When alpha-quartz SiO2 (P3221) (at 1.5 GPa) is calculated with non-SCC DFTB (tight binding), the volume is 12 Å^3/atom. As measured, SiO2 (P3121) at ambient pressure has a volume of 12.58 Å³/atom (diffraction).